We ran DFT-PBE on AlB2Fe2Ru4 (P4/mmm) and found that its magnetic moment per atom is 0.00 μB per atom. We ran optB86b-vdW on FeZn (Pm-3m) and found that its magnetic moment per atom is 0.98 μB per atom. When FeO (Fm-3m) (-0.5% biaxial strain in the (001) plane) is calculated with DFT-PBE, the magnetic moment per atom is 2.00 μB per atom. When CoPtNi6 (P4/mmm) is calculated with DFT (LDA), the magnetic moment per atom is 0.72 μB per atom. When C2Si2SnTi (P3m1) (at 4 GPa) is calculated with DFT-PBEsol, the magnetic moment per atom is 0.04 μB per atom. We ran optB88-vdW on HfTaTe6V (P3m1) and found that its magnetic moment per atom is 0.14 μB per atom. We ran PBE+U on CsMn2O3Rb (Pnma) and found that its magnetic moment per atom is 0.00 μB per atom. When FeHf2NbO8 (Cmm2) is calculated with DFT-PBEsol, the magnetic moment per atom is 0.42 μB per atom. We ran DFT-PBE on CrGe4Mn3 (R3) (-2.4% uniaxial strain along [0001]) and found that its magnetic moment per atom is 0.85 μB per atom. In the lab, FeNi3 (Pm-3m) shows a saturation moment per atom of 1.2 μB (Cu3Au type, ordered, approximate). When L12 FeNi3 (Pm-3m) is calculated with optB88-vdW, the magnetic moment per atom is 1.19 μB per atom. We ran DFT (r2SCAN) on CoCuNb (Imma) (+1.6% biaxial strain in the (001) plane, other dimensions held) and found that its magnetic moment per atom is 0.62 μB per atom. When Mn3Al (I4/mmm) (+2% biaxial strain in the (001) plane, other dimensions held) is calculated with DFT (r2SCAN), the magnetic moment per atom is 0.52 μB per atom. Measurements on Au2Mn (I4/mmm) find a saturation moment per atom of 1.13 μB (tetragonal, in a saturating field, field-induced ferromagnetic state, fields up to 300 kOe, pulsed-field magnetization). We ran DFT (r2SCAN) on Au2Mn (I4/mmm) and found that its magnetic moment per atom is 1.39 μB per atom. We ran revTPSS on B2 MnPt (Pm-3m) (remark: not the ground state) and found that its magnetic moment per atom is 2.26 μB per atom. Experiment gives BaO3Ru (Pm-3m) a saturation moment per atom of 0.16 μB (3C cubic perovskite). We ran DFT (r2SCAN) on 3C-BaO3Ru and found that its magnetic moment per atom is 0.46 μB per atom. As measured, Ni3Pt (Pm-3m) has a saturation moment per atom of 0.38 μB (Cu3Au type (L1_2), ordered, annealed, ordered; extrapolated to 0 K). When Cu3Au-type Ni3Pt is calculated with WC, the magnetic moment per atom is 0.62 μB per atom. When NiAs-type FeS (P63/mmc) (on the lattice of FeSe) is calculated with PBE+D2, the magnetic moment per atom is 1.44 μB per atom. When CoMnSn4 (I422) (+2.25% biaxial strain in the (110) plane) is calculated with DFT-PBE (remark: doubtful), the magnetic moment per atom is 0.00 μB per atom. We ran LDA+U on BaMnO5Y2 (Immm) and found that its magnetic moment per atom is 0.54 μB per atom. In experiments on FeNi2 (alloy, Fm-3m), the saturation moment per atom is 1.444 μB (2 K, SQUID). When FeNi2 (Fmmm) is calculated with DFT-PBE, the magnetic moment per atom is 1.29 μB per atom. We ran DFT (LDA) on MgFeO2 (R-3m) and found that its magnetic moment per atom is 1.00 μB per atom. We ran LDA (VWN) on Mn2PI (P3m1) and found that its magnetic moment per atom is 0.02 μB per atom. We ran DFT-PBEsol on NiZnTi2O6 (R3) and found that its magnetic moment per atom is 0.20 μB per atom. In the lab, Fe0.75Co0.25 (alloy, Im-3m) shows a saturation moment per atom of 2.45 μB (magnetization). We ran WC on CoFe3 (P4/mmm) and found that its magnetic moment per atom is 2.24 μB per atom. We ran HSEsol on cubic perovskite F3MnRb (on the lattice of KMnF3) and found that its magnetic moment per atom is 0.00 μB per atom. When Co7Ir3 (P3m1) (+0.5% biaxial strain in the (0001) plane) is calculated with DFT-PBEsol, the magnetic moment per atom is 1.14 μB per atom. When Co6FePt (P4/mmm) is calculated with DFT-PBE, the magnetic moment per atom is 1.60 μB per atom. When FePb2Ru3Zn2 (I4mm) is calculated with DFT-PBE, the magnetic moment per atom is 0.37 μB per atom. We ran DFT-PBE on FeLa2O6Sc (R-3) (at 20 GPa) and found that its magnetic moment per atom is 0.10 μB per atom. We ran hybrid DFT (HSE06) on Br2Cr (P-3m1) and found that its magnetic moment per atom is 1.33 μB per atom. When AlCoCu (Imma) (at 12 GPa) is calculated with DFT (LDA), the magnetic moment per atom is 0.23 μB per atom. We ran rSCAN on CrHfN3Ti (Imm2) (+1% biaxial strain in the (001) plane) and found that its magnetic moment per atom is 0.36 μB per atom.